Calculated properties

Within HSE06, HfTiGe (P4/nmm, no. 129) is found to have a N(E) within ~0.2 eV of EF of 0.534 states/eV per atom. CsInAs (C2/m) was studied in HSE06 (remark: doubtful: it includes the strain energy of another functional's geometry), where its heat of formation equals -0.50 eV per atom. In the lab, C4H10N2O4 (P212121) shows a = 5.593, b = 9.827, c = 11.808 Å (diffraction, on the paper's own axes). C4H10N2O4 (P212121, no. 19) was studied in r2SCAN+D3(BJ), where its length of lattice vector a equals 5.561 Å, its unit cell dimension b equals 9.622 Å, its cell length c equals 11.56 Å, its D_calc equals 1.612 g cm⁻³, its average nearest-neighbor distance ⟨dNN⟩ equals 1.092 Å and its smallest first-neighbour distance of carbon equals 1.092 Å. Within HSE06, MgZnGeSiAs4 (I-4, no. 82) (+2.4% uniaxial strain along [110]) is found to have a computed lowest direct bandgap of 1.591 eV, an energy difference ΔE with respect to the unstrained lattice of 3.593 meV per atom and a uniaxial stress (tension positive) of 2.089 GPa.